Calculated properties

[r2SCAN] La2Pt4AlGe3 (P-4m2, No. 115), neutral Pt on the Ge site (4-fold site), 30 atoms/cell: density of states within about 0.4 eV of the Fermi level = 0.529 states/eV per atom
[vdW-DF-cx] ZrTiSe4 (P2/m, No. 10), substitutional Ta on the Zr site, substitution level 1/4: density of states within about 0.4 eV of the Fermi level = 0.396 states/eV per atom
[PBEsol+SOC] fct CoPt: density of states within about 0.4 eV of the Fermi level = 1.218 states/eV per atom, largest spin moment on one atom = 1.860 μB, largest orbital moment on one atom, in size = 0.099 μB; vs measured: ordered moment = 1.7 μB (for Co, on a powder)
[HSE06] W2Fe3Si (P6_3/mmc, No. 194): density of states within about 0.4 eV of the Fermi level = 0.206 states/eV per atom, spin polarisation near the Fermi level = 6.10 %, largest spin moment on one atom = 2.810 μB
[HSE06+D3(BJ)] ScSe5 (Cmcm): density of states within about 0.4 eV of the Fermi level = 0.245 states/eV per atom
[r2SCAN+SOC] Ca2BiAs (P4/mmm, No. 123), substitutional Pb on the Bi site, substitution level 1/8: density of states within about 0.4 eV of the Fermi level = 0.451 states/eV per atom
[MS0] Zr3Pt2NiAl3 (P-62m): density of states within about 0.4 eV of the Fermi level = 0.485 states/eV per atom
[LDA] 2H-niobium ditelluride (P6_3/mmc, No. 194): density of states within about 0.4 eV of the Fermi level = 0.786 states/eV per atom
[r2SCAN+D3(BJ)-ATM] PtCuAl (P-3m1, No. 164), neutral missing Al atom, 36 atoms/cell: density of states within about 0.4 eV of the Fermi level = 0.328 states/eV per atom
[r2SCAN+SOC] La6IrCoPt2 (R3, No. 146): density of states within about 0.4 eV of the Fermi level = 0.770 states/eV per atom
[rev-vdW-DF2] 4H-niobium diselenide, substitutional Bi on the Se site (site 4 of 4), substitution level 1/24 (remark: doubtful: the average over energy may be far from the value at the Fermi level itself, and can even change the other way): density of states within about 0.4 eV of the Fermi level = 0.752 states/eV per atom
[HSE06] Fe3Co4NiB4 (Cmm2, No. 35): density of states within about 0.4 eV of the Fermi level = 0.227 states/eV per atom, spin polarisation near the Fermi level = -4.43 %, largest spin moment on one atom = 2.938 μB
[PBEsol] RuCoNi2Si8 (Fmmm, No. 69), substitutional Zn on the Ni site, substitution level 1/4: density of states within about 0.4 eV of the Fermi level = 0.250 states/eV per atom
[AM05] Ni6In2SnSb (P-6m2, No. 187): density of states within about 0.4 eV of the Fermi level = 0.646 states/eV per atom
[PBEsol] La5Pd2Al (Fmmm), In substituting for Al, 1 in 4: density of states within about 0.4 eV of the Fermi level = 1.188 states/eV per atom
[r2SCAN] Ca2MgPt7P3 (I-4m2, No. 119), neutral interstitial Mg, 26 atoms/cell: density of states within about 0.4 eV of the Fermi level = 0.291 states/eV per atom